Computed values

revPBE predicts that MgCr$_{2}$O$_{4}$ (I4$_{1}$/amd, tetragonal) has a total magnetic moment per atom of 0.00 Bohr magnetons per atom.
r²SCAN gives CSi3O8 (P3m1) a theoretical energy band gap of 5.70 eV.
PBEsol predicts that Cu$_{2}$GeTe$_{3}$ (Cc, monoclinic) has an average DOS within approximately ±0.4 eV of the Fermi level of 0.245 states/eV per atom.
AM05 predicts that rhombohedral BaTiO3 (R3m) (-1% biaxial strain in the (0001) plane) has a conduction-band effective mass of 1.04 m_0. In the lab, unstrained BaTiO3 (phase not stated) shows an electron mass of 10 m_e (smallest effective mass, slightly oxygen-deficient).
PBE+D3 predicts that Ga4TeSe2S (R3m) (-1.2% biaxial strain in the (0001) plane) has a theoretical minimum vertical band gap of 0.617 eV.
optB88-vdW predicts that CoNi$_{2}$Pd (P2/m, monoclinic) (remark: doubtful: it includes the strain energy of another functional's geometry) has an enthalpy of formation of 0.09 eV per atom.
GW (G0W0@PBE) predicts that Cd$_{2}$ZnSeTe$_{2}$ (P3m1, trigonal) (+1.5% biaxial strain in the (0001) plane) has a theoretical minimum vertical band gap of 1.039 eV.
r²SCAN gives SrScFe$_{2}$O$_{5}$ (Pmma, orthorhombic) a maximum site-projected spin moment of 3.900 Bohr magnetons.
PBE+D3(BJ) predicts that InGa3Te2Se2 (P3m1) (+2% uniaxial strain along [0001], other dimensions held) has a mean nearest-neighbour (NN) spacing of 2.579 Å, a d$_{min}$(Ga–first shell) of 2.453 Å and a longest center-to-vertex distance in the Ga coordination polyhedron of 2.654 Å.
HSE06@PBE gives beta-NaS (at 4 GPa) a theoretical energy band gap of 2.40 eV.
PBE0 predicts that ordered MgSe$_{0.4}$Te$_{0.6}$ (I-4m2, tetragonal) has a theoretical minimum vertical band gap of 3.568 eV.
revPBE gives PdPtTe2 (P-3m1) (+1.2% uniaxial strain along [1-100]) an average DOS within approximately ±0.2 eV of the Fermi level of 0.505 states/eV per atom.
PBE gives SnGeO4 (I-4m2) (+1.2% uniaxial strain along [001]) an atomic volume of 12.6 Å^3/atom.
r²SCAN gives ordered Sn$_{0.5}$Si$_{0.5}$O$_{2}$ (R-3m, rhombohedral) (at 2 GPa) a conduction-band effective mass of 0.59 m_0.
PET-OMAD-S (machine-learned potential) predicts that ordered Al0.25In0.25Ga0.5Sb (Pm, no. 6) has an atomic volume of 30.1 Å^3/atom.
r²SCAN predicts that a two-dimensional (2D) nanosheet of ordered WS$_{0.5}$Se$_{1.5}$ (+2% uniaxial strain in its plane, at right angles to a shortest lattice vector) has a resulting in-plane strain in the transverse direction of -0.397 %.
PET-OMAD-S (machine-learned potential) predicts that SnCd$_{4}$SeTe$_{4}$ (R3m, rhombohedral) has an atomic volume of 26.7 Å^3/atom.
PBE gives C16 Zr$_{2}$Ni (I4/mcm, tetragonal) (-1.5% uniaxial strain along [100]) an average DOS within approximately ±0.2 eV of the Fermi level of 1.080 states/eV per atom, a strain energy E$_{s}$ of 0.863 meV/atom and an applied uniaxial stress (σ > 0 for tension) of -0.978 GPa.
PBE predicts that Co (Fm-3m, cubic) (spins ferromagnetic) has a length of lattice vector a of 3.529 Å, a crystal density of 8.905 g cm⁻³ and a mean nearest-neighbour (NN) spacing of 2.496 Å. Experimentally, Co (fcc, Fm-3m) has a = 3.554 Å (powder, in Co-W compact annealed at 800 C, X-ray diffraction) and a density of 8.8 g/cm³ (298 K).
r²SCAN gives HfZr$_{3}$Si$_{4}$Se$_{4}$ (I4mm, tetragonal) (on the lattice of HfZr3Si4S4) a theoretical energy band gap of 0.00 eV.
rigid-ion Morse (force field) gives TiO$_{2}$ (P3$_{2}$21, trigonal) an atomic volume of 19.2 Å^3/atom. Measurements on TiO2 (P42/mnm) find a volume of 10.41 Å³/atom (diffraction).
r²SCAN gives a sheet of PtPI (+2% biaxial strain in its plane) a theoretical energy band gap of 0.57 eV.
PBEsol predicts that a two-dimensional (2D) nanosheet of Sb$_{2}$Te$_{3}$ (-1.6% uniaxial strain along a shortest lattice vector) has a theoretical energy band gap of 0.71 eV.
PET-OMat-S (machine-learned potential) gives Co$_{3}$PdSi$_{8}$ (C2/m, monoclinic) a Voigt–Reuss–Hill shear modulus of 43.24 GPa and a modulus of elasticity (Hill average) of 117.9 GPa.
r²SCAN+rVV10 gives WTiSe$_{2}$Te$_{2}$ (P-6m2, hexagonal) (+1.5% biaxial strain in the (0001) plane) (remark: doubtful: the average over energy may be far from the value at the Fermi level itself, and can even change the other way) an average DOS within approximately ±0.2 eV of the Fermi level of 0.487 states/eV per atom.
PBE predicts that PbCdF4 (P4/mmm) has a length of lattice vector a of 4.026 Å, a unit cell dimension c of 5.819 Å, a crystal density of 6.965 g cm⁻³ and a mean nearest-neighbour (NN) spacing of 2.443 Å.
PBEsol gives CaZrMn2Co2 (Imm2) (+2% biaxial strain in the (001) plane) an average DOS within approximately ±0.2 eV of the Fermi level of 1.003 states/eV per atom, a spin polarisation in the vicinity of the Fermi level of -10.74 %, a maximum site-projected spin moment of 2.190 Bohr magnetons, a strain energy E$_{s}$ of 4.724 meV/atom and an average in-plane stress (tensile positive) of 2.671 GPa.
PW91 predicts that MoMn (Cmmm) (+0.5% uniaxial strain along [100]) has a theoretical energy band gap of 0.00 eV.
PBE gives TiHI (P6$_{3}$/mmc, hexagonal) an atomic volume of 24.9 Å^3/atom.
PET-OMat-S (machine-learned potential) gives cubic Co$_{3}$O$_{4}$ (-4.5% biaxial strain in the (001) plane, other dimensions held) a strain energy E$_{s}$ of 52.42 meV/atom and an average in-plane stress (tensile positive) of -20.55 GPa.
PBE predicts that InSe (P63/mmc) (on the lattice of InTe) (remark: doubtful) has an average Fermi velocity of 4.713 10⁵ m/s.
HSEsol gives wurtzite CdTe (P6$_{3}$mc, hexagonal) a theoretical minimum vertical band gap of 1.296 eV. Experiment gives CdTe (P63mc) a band gap of 1.47 eV (film, UV-Vis absorption).